First-principles data

With LDA, we obtain for YInP2 (P4/mmm) a minimum optical phonon frequency ω_min at the Γ point (imaginary modes negative) of 31.63 cm⁻¹.

With PET-OMAD-S (machine-learned potential), we obtain for tetragonal C₂TaW (P4/mmm) (biaxial ε∥ = -1.5%, (001) plane) a minimum optical phonon frequency ω_min at the Γ point (imaginary modes negative) of -132.3 cm⁻¹.

With PET-OMat-S+D3(BJ) (machine-learned potential), we obtain for rhombohedral Cl₃Sc (R3̄) (biaxial ε∥ = +1.5%, (0001) plane) a minimum optical phonon frequency ω_min at the Γ point (imaginary modes negative) of 77.71 cm⁻¹.

Calculations on a sheet of CdCl2 with PBEsol+D3 yield a minimum optical phonon frequency ω_min at the Γ point (imaginary modes negative) of 132.3 cm⁻¹.

Calculations on orthorhombic Al₇Pt (Pmmm) with MACE-MPA-0 (machine-learned potential) yield a minimum optical phonon frequency ω_min at the Γ point (imaginary modes negative) of 57.56 cm⁻¹.

With MACE-MPA-0 (machine-learned potential), we obtain for orthorhombic Si₄Ta₂TiZr (Pmm2) a minimum optical phonon frequency ω_min at the Γ point (imaginary modes negative) of -52.66 cm⁻¹.

Calculations on MgZnO2 (P-4m2) (+2.4% biaxial strain in the (100) plane) with PET-MAD-S 1.6+D3(BJ) (machine-learned potential) yield a minimum optical phonon frequency ω_min at the Γ point (imaginary modes negative) of 182.9 cm⁻¹.

Calculations on 2H-GaSb (uniaxial strain ∥ [0001]: -1%) with PBE yield a minimum optical phonon frequency ω_min at the Γ point (imaginary modes negative) of 33.97 cm⁻¹.

With PBE+D3(BJ), we obtain for orthorhombic BrClN₂Ti₂ (Pmm2) (biaxial ε∥ = +1.5%, (001) plane) a minimum optical phonon frequency ω_min at the Γ point (imaginary modes negative) of 78.83 cm⁻¹.

With SevenNet-l3i5 (machine-learned potential), we obtain for trigonal InN₃ScY (P3m1) a minimum optical phonon frequency ω_min at the Γ point (imaginary modes negative) of 105.8 cm⁻¹.

With PET-OMAD-S+D3(BJ) (machine-learned potential), we obtain for a sheet of ZrS2 (+1.5% uniaxial strain along a shortest lattice vector) a minimum optical phonon frequency ω_min at the Γ point (imaginary modes negative) of 154.8 cm⁻¹.

Calculations on orthorhombic As₂NbTa (Imm2) (biaxial ε∥ = -0.5%, (001) plane) with r²SCAN yield a minimum optical phonon frequency ω_min at the Γ point (imaginary modes negative) of 133.0 cm⁻¹.

Calculations on Hf2Au3Al3 (Amm2) with SevenNet-0 (machine-learned potential) yield a minimum optical phonon frequency ω_min at the Γ point (imaginary modes negative) of 27.61 cm⁻¹.

With PBE, we obtain for hexagonal AlRu (P6̄m2) a minimum optical phonon frequency ω_min at the Γ point (imaginary modes negative) of 226.1 cm⁻¹.

Calculations on tetragonal O₆PbSnTi₂ (P4/mmm) (at a pressure of 6 GPa) with SevenNet-l3i5 (machine-learned potential) yield a minimum optical phonon frequency ω_min at the Γ point (imaginary modes negative) of -162.6 cm⁻¹.

Calculations on cubic Ni₃Sn (Fm3̄m) with PET-OMat-S (machine-learned potential) yield a minimum optical phonon frequency ω_min at the Γ point (imaginary modes negative) of 160.6 cm⁻¹.

With EAM (force field), we obtain for cubic MoTa (Pm3̄m) (biaxial ε∥ = +1%, (111) plane) a minimum optical phonon frequency ω_min at the Γ point (imaginary modes negative) of 165.3 cm⁻¹.

Calculations on Hf2TiVO8 (Cmm2) with MACE-MPA-0 (machine-learned potential) yield a minimum optical phonon frequency ω_min at the Γ point (imaginary modes negative) of -154.1 cm⁻¹.

Calculations on trigonal AlGaInSb₃ (P3m1) (uniaxial strain ∥ [112̄0]: +3.6%) with PBEsol yield a minimum optical phonon frequency ω_min at the Γ point (imaginary modes negative) of 32.13 cm⁻¹.

With WC, we obtain for orthorhombic MgSeTeZn (Pmm2) (biaxial ε∥ = +1%, (001) plane) a minimum optical phonon frequency ω_min at the Γ point (imaginary modes negative) of 52.76 cm⁻¹.

Calculations on rutile SnO2 (P42/mnm) with r²SCAN yield a minimum optical phonon frequency ω_min at the Γ point (imaginary modes negative) of 117.8 cm⁻¹, a one-third of the trace of the high-frequency dielectric tensor of 4.116 and a directionally averaged long-wavelength refractive index of 2.029. When it is measured, the electronic permittivity is 3.92 (rutile, low temperature) and the refractive index is 1.997 (tetragonal, 293 K).

Calculations on InP ((001) plane strained biaxially by -4.5%, remaining dimensions unchanged) with Vashishta (force field) yield a minimum optical phonon frequency ω_min at the Γ point (imaginary modes negative) of 392.2 cm⁻¹.

Calculations on rhombohedral BiSbSe₃ (R3m) (biaxial ε∥ = +1%, (0001) plane) with PET-OMAD-S+D3(BJ) (machine-learned potential) yield a minimum optical phonon frequency ω_min at the Γ point (imaginary modes negative) of 51.84 cm⁻¹.

Calculations on trigonal GaIn₃Se₄ (P3m1) with PBE+D3(BJ) yield a minimum optical phonon frequency ω_min at the Γ point (imaginary modes negative) of 18.61 cm⁻¹.

With SevenNet-l3i5 (machine-learned potential), we obtain for tetragonal Al₃As₂P (I4̄m2) a minimum optical phonon frequency ω_min at the Γ point (imaginary modes negative) of 94.09 cm⁻¹.

With PET-MAD-S 1.6 (machine-learned potential), we obtain for tetragonal MoO₁₂Te₃ (P4/mmm) a minimum optical phonon frequency ω_min at the Γ point (imaginary modes negative) of -203.7 cm⁻¹.

With MACE-MPA-0 (machine-learned potential), we obtain for monoclinic Ge₄HfO₈Sn (P2/m) (remark: doubtful: it relaxed to a cell whose proportions differ from the given one's by over 8%) a minimum optical phonon frequency ω_min at the Γ point (imaginary modes negative) of 60.96 cm⁻¹.

Calculations on orthorhombic BiGa₂N₃ (Imm2) with PBE+D3 yield a minimum optical phonon frequency ω_min at the Γ point (imaginary modes negative) of 74.40 cm⁻¹.

With PBE, we obtain for alpha-Li₂O (biaxial ε∥ = +1.2%, (001) plane) a minimum optical phonon frequency ω_min at the Γ point (imaginary modes negative) of 413.7 cm⁻¹, a one-third of the trace of the high-frequency dielectric tensor of 2.931, a directionally averaged long-wavelength refractive index of 1.712 and a ne − no of 0.003. As measured, unstrained Li2O (Fm-3m) has an electronic permittivity of 2.68 (infrared reflectivity) and a refractive index of 1.644 (at 589 nm, handbook value).

Calculations on trigonal Al₄As₅Ga₂P (P3m1) with GFN1-xTB (tight binding) yield a minimum optical phonon frequency ω_min at the Γ point (imaginary modes negative) of 32.98 cm⁻¹.

With PBE, we obtain for orthorhombic HfSi (Pnma) (in the TiSi lattice) a minimum optical phonon frequency ω_min at the Γ point (imaginary modes negative) of 131.5 cm⁻¹.

Calculations on rhombohedral Ag₄Li₂PbZn (R3̄m) with PET-OMat-S (machine-learned potential) yield a minimum optical phonon frequency ω_min at the Γ point (imaginary modes negative) of 36.58 cm⁻¹.